DFT results

compound  space group  system  functional  remark  result  observed
rutile-type SiO2  -  nitrogen on the oxygen site (NO), (001)-oriented, in-plane biaxial strain of -3.6%, 1 of 16 sites doped  DFT-PBE  doubtful  largest on-site spin moment 0.534 Bohr magnetons  -
Mo  -  (111) slab, d_slab = 6.3 Å  DFT (r2SCAN)  -  electron work function 3.94 eV  work function 4.4 eV (single crystal, (111) face, thermionic emission)
MnP-type PtSi  -  (100) slab, d_slab = 11.2 Å  DFT (LDA)  -  electron work function 5.20 eV  PtSi (Pnma): work function 4.97 eV
ScTaFeCo  P4mm  (110) slab, d_slab = 6.5 Å  DFT-PBE  doubtful  net magnetic moment μ 0.04 μ_B/atom  -